DFT-r2SCAN run on fluorite-type NiSi2 (remark: without LO-TO splitting) finished: top zone-centre optical mode = 334 cm⁻¹
DFT-PBEsol run on tetragonal Ca6PSbCl6 (P4/mmm) (remark: without LO-TO splitting) finished: top zone-centre optical mode = 323 cm⁻¹
PBEsol+D4 run on tetragonal SrC2 (I4/mmm), uniaxially strained by -3% along [110] (remark: without LO-TO splitting) finished: top zone-centre optical mode = 1866 cm⁻¹ [measured: unstrained SrC2 (I4/mmm): highest zone-centre phonon = 1847 cm⁻¹ (powder, Raman)]
SevenNet-l3i5 (machine-learned potential) run on monoclinic GaCuCd4O6 (P2/m) (remark: without LO-TO splitting) finished: top zone-centre optical mode = 540 cm⁻¹
DFT (LDA) run on wurtzite InN (P6_3mc), uniaxially strained by +0.75% along [1-100] (remark: without LO-TO splitting) finished: top zone-centre optical mode = 579 cm⁻¹ [measured: InN (F-43m): highest zone-centre phonon = 457 cm⁻¹ (film, Raman scattering)]
RPBE run on B1 ZrN (remark: without LO-TO splitting) finished: top zone-centre optical mode = 466 cm⁻¹
DFT-PBEsol run on trigonal ordered Si0.125Ge0.875 (P3m1), uniaxially strained by -3% along [0001] (remark: without LO-TO splitting) finished: top zone-centre optical mode = 404 cm⁻¹
Tersoff (force field) run on orthorhombic ordered Si0.5Ge0.5 (Pmma), at p = 1.5 GPa (remark: without LO-TO splitting) finished: top zone-centre optical mode = 524 cm⁻¹ [measured: Si0.5Ge0.5 (diamond-type random alloy, Fd-3m): highest zone-centre phonon = 490 cm⁻¹ (film, 300 K, Raman scattering)]
DFT-PBEsol run on rhombohedral AlInO3 (R-3c) (remark: without LO-TO splitting) finished: top zone-centre optical mode = 700 cm⁻¹
DFT (LDA) run on tetragonal rutile SnO2 (remark: without LO-TO splitting) finished: top zone-centre optical mode = 765 cm⁻¹ [measured: highest zone-centre phonon = 782 cm⁻¹ (rutile, single crystal, B2g, Raman active)]
DFT (LDA) run on orthorhombic Sn2Cu3Ag3 (Pmm2) (remark: without LO-TO splitting) finished: top zone-centre optical mode = 193 cm⁻¹
PET-MAD-S 1.6 (machine-learned potential) run on tetragonal ordered W0.5Mo0.5Se3 (P4/mmm) (remark: without LO-TO splitting) finished: top zone-centre optical mode = 255 cm⁻¹
Tersoff (force field) run on GeSi7 (P-43m), -2.4% biaxial strain in the (001) plane (remark: without LO-TO splitting) finished: top zone-centre optical mode = 547 cm⁻¹
MACE-MPA-0 (machine-learned potential) run on cubic TlSr (Pm-3m), biaxial ε_∥ = -1.2%, (001) plane (remark: without LO-TO splitting) finished: top zone-centre optical mode = 85 cm⁻¹
DFT-PBEsol run on rhombohedral CaK2C2O6 (R-3m), biaxial ε_∥ = -3%, (10-10) plane (remark: without LO-TO splitting) finished: top zone-centre optical mode = 1435 cm⁻¹ [measured: unstrained CaK2C2O6 (R-3m): highest zone-centre phonon = 1401 cm⁻¹ (Raman spectroscopy)]
DFT-PBEsol run on rhombohedral ordered In0.2Ga0.6Al0.2P (R3m), biaxial ε_∥ = +0.75%, (0001) plane (remark: without LO-TO splitting) finished: top zone-centre optical mode = 447 cm⁻¹
DFT-PBEsol run on cubic NiPtSi (F-43m) (remark: without LO-TO splitting) finished: top zone-centre optical mode = 374 cm⁻¹
CHGNet 0.3.0 (machine-learned potential) run on tetragonal WHfO4 (I-4m2) (remark: doubtful: it relaxed to a cell whose proportions differ from the given one's by over 8%; without LO-TO splitting) finished: top zone-centre optical mode = 496 cm⁻¹
DFT (LDA) run on hexagonal CdS (P6_3/mmc) (remark: without LO-TO splitting) finished: top zone-centre optical mode = 264 cm⁻¹ [measured: CdS (F-43m): highest zone-centre phonon = 246 cm⁻¹ (film, 4.1 nm, 100 K, in situ resonant Raman)]
PET-MAD-S 1.6 (machine-learned potential) run on orthorhombic Cu2C (Pnnm) (remark: doubtful: it relaxed to a cell whose proportions differ from the given one's by over 8%; without LO-TO splitting) finished: top zone-centre optical mode = 605 cm⁻¹
PET-OMat-S (machine-learned potential) run on tetragonal Co2IrRu (P4/mmm) (remark: without LO-TO splitting) finished: top zone-centre optical mode = 220 cm⁻¹
PET-OMat-S (machine-learned potential) run on monoclinic Al2Ga4P3Sb3 (Pm) (remark: without LO-TO splitting) finished: top zone-centre optical mode = 390 cm⁻¹
DFT-r2SCAN run on HfZrO4 (P-4m2), +3% biaxial strain in the (100) plane, other dimensions held (remark: without LO-TO splitting) finished: top zone-centre optical mode = 625 cm⁻¹
DFT-PBEsol run on rhombohedral B2Al5As5Sb2 (R3m) (remark: without LO-TO splitting) finished: top zone-centre optical mode = 597 cm⁻¹
DFT-PBE run on wurtzite AlN, biaxial ε_∥ = -0.75%, (0001) plane (remark: without LO-TO splitting) finished: top zone-centre optical mode = 714 cm⁻¹ [measured: AlN (F-43m): highest zone-centre phonon = 646 cm⁻¹ (film, infrared spectroscopic ellipsometry)]
Stillinger-Weber (force field) run on tetragonal ordered Hg0.25Zn0.75S (P-4m2), biaxial ε_∥ = -2.4%, (001) plane (remark: without LO-TO splitting) finished: top zone-centre optical mode = 469 cm⁻¹
DFT-r2SCAN run on rutile HfO2 (P4_2/mnm) (remark: without LO-TO splitting) finished: top zone-centre optical mode = 801 cm⁻¹ [measured: HfO2 (monoclinic, P21/c): highest zone-centre phonon = 774 cm⁻¹ (highest Raman-active mode, Raman spectroscopy)]
PET-OMAD-S (machine-learned potential) run on Hg4PbSiP4 (Amm2) (remark: without LO-TO splitting) finished: top zone-centre optical mode = 493 cm⁻¹
PET-MAD-S 1.6 (machine-learned potential) run on Ge7C (P3m1) (remark: without LO-TO splitting) finished: top zone-centre optical mode = 634 cm⁻¹
DFT-PBE run on orthorhombic ordered BaZr0.5Ti0.5O3 (Amm2), +2% biaxial strain in (100), no Poisson relaxation (remark: without LO-TO splitting) finished: top zone-centre optical mode = 670 cm⁻¹
DFT-r2SCAN run on SnTaTe4, sheet (remark: without LO-TO splitting) finished: top zone-centre optical mode = 178 cm⁻¹
DFT-PBE run on NbMo3 (Cmmm) (remark: without LO-TO splitting) finished: top zone-centre optical mode = 252 cm⁻¹